Simulation summary

DFT-PBE run on Sr2SI2 (Ibam) (remark: doubtful) finished: mh* (harmonic average over directions) = 2.086 m_e
PET-MAD-S 1.6 (machine-learned potential) run on rhombohedral iridium platinum nickel silicide (IrPt₂NiSi₂) (R3̄m, no. 166) finished: volume per atom = 14.9 Å3/atom
DFT-PBEsol run on tetragonal scandium strontium vanadium oxide (ScSr₂VO₆) (P4/mmm, no. 123) finished: E_f = -3.13 eV per atom
DFT (LDA) run on rhombohedral boron phosphide (R3̄m, no. 166) finished: elastic stiffness coefficient c33 = 417.2 GPa, elastic stiffness coefficient c44 = 144.6 GPa
DFT-PBE run on tetragonal NaMnBi intermetallic (P4/nmm, no. 129), (110) biaxial strain, ε = -0.75% finished: mh* (harmonic average over directions) = 0.281 m_e, max. atomic spin moment ms = 3.704 Bohr magnetons, total energy per atom referenced to zero strain = 0.575 meV atom⁻¹, mean biaxial stress (tension positive) = -0.409 GPa; vs measured: unstrained NaMnBi (P4/nmm): ordered moment 4.5 μB (powder, for Mn, 16 K, neutron diffraction)
DFT (LDA) run on monoclinic indium aluminum oxide (InAl₃O₆) (Pm, no. 6) (remark: doubtful: it includes the strain energy of another functional's geometry) finished: E_f = -2.73 eV per atom
PBE+U run on orthorhombic strontium tantalum vanadium oxide (SrTa₄V₂O₁₆) (Amm2, no. 38) finished: max. atomic spin moment ms = 0.000 Bohr magnetons
LDA (VWN) run on RuCo2NiSi8 (C2/m) finished: electronic density of states near the Fermi level (within about 0.4 eV) = 0.378 states/eV per atom
DFT (LDA) run on anatase-type tin dioxide finished: lowest zone-centre optic mode frequency (negative when imaginary) = 148.7 1/cm, average high-frequency dielectric constant = 4.064; vs measured: SnO2 (P42/mnm): electronic permittivity 4.05 (average over crystal directions)
DFT (r2SCAN) run on Y2Sc5InN8 (Cmmm) finished: lattice constant a = 6.579 Å, lattice parameter b = 9.224 Å, c-axis lattice parameter = 6.581 Å, D_calc = 5.235 g cm⁻³, mean nearest-neighbor separation = 2.283 Å, shortest Y nearest-neighbour distance = 2.325 Å
DFT (LDA) run on monoclinic ruthenium palladium nickel germanide (RuPdNi₂Ge₄) (Pm, no. 6), (001) biaxial strain, ε = -2.25% finished: electronic density of states near the Fermi level (within about 0.2 eV) = 0.294 states/eV per atom
DFT-PBEsol run on tetragonal lead iron niobium oxide (Pb₂FeNbO₆) (P4/mmm, no. 123), in the Ba₂FeNbO₆ lattice finished: electronic density of states near the Fermi level (within about 0.2 eV) = 0.241 states/eV per atom, spin polarisation near the Fermi level = -47.82 %, max. atomic spin moment ms = 3.357 Bohr magnetons; vs measured: unstrained PbFe0.5Nb0.5O3 (alloy, rhombohedral perovskite, R3): ordered moment 0.8 μB (polycrystal, for Fe, 77 K, neutron diffraction)
DFT-PBE run on MoZn3 (Pm-3m) finished: incompressibility = 138 GPa
DFT (LDA) run on fluorite-type nickel disilicide, (110) biaxial strain, ε = -2.4% (remark: doubtful) finished: εzz (z normal to the (110) plane) = 2.673 %
MS2 run on gallium antimonide finished: volume per atom = 28.5 Å3/atom
PBE+D3(BJ) run on trigonal Ga₄TeSe₂S (P3m1, no. 156), P3m1 ordered phase, 25% dissimilar pairs finished: lattice constant a = 3.816 Å, c-axis lattice parameter = 15.98 Å, D_calc = 4.917 g cm⁻³, mean nearest-neighbor separation = 2.474 Å
MACE-MPA-0 (machine-learned potential) run on B2 iron monoaluminide, -1% [001] uniaxial strain finished: lowest zone-centre optic mode frequency (negative when imaginary) = 295.5 1/cm
DFT-PBE run on rhombohedral SiSn (R3̄m, no. 166) finished: lowest zone-centre optic mode frequency (negative when imaginary) = 52.87 1/cm
DFT (r2SCAN) run on tetragonal strontium hafnium tin oxide (Sr₃HfSn₂O₉) (P4/mmm, no. 123), in the Sr₃HfTi₂O₉ lattice finished: electron band mass = 0.33 m_e
SevenNet-l3i5 (machine-learned potential) run on orthorhombic copper zinc oxide (Cu₂Zn₃O₅) (Imm2, no. 44) (remark: without LO-TO splitting) finished: highest-frequency Γ mode without LO–TO splitting = 477 1/cm
PET-OMat-S (machine-learned potential) run on trigonal magnesium cadmium copper oxide (MgCdCu₂O₄) (P3m1, no. 156) finished: elastic stiffness coefficient c44 = 20.05 GPa, polycrystalline Poisson's ratio ν (Hill average) = 0.394, vL (polycrystal) = 5.265 km/s, S-wave velocity of the polycrystalline material = 2.203 km/s, ΘD (elastic) = 315.6 K
DFT-PBE run on VPtSSe3 (P3m1) finished: total magnetic moment per atom = 0.21 Bohr magnetons per atom
DFT-PBE run on rhombohedral Tb₁₀Mn₆In₃Al intermetallic (R3, no. 146) finished: E_f = 0.01 eV per atom
DFT-PBEsol run on TaNbMo3 (Cm), -1% uniaxial strain along [010] finished: electronic density of states near the Fermi level (within about 0.2 eV) = 0.526 states/eV per atom, total energy per atom referenced to zero strain = 1.848 meV atom⁻¹, uniaxial normal stress (compression negative) = -3.487 GPa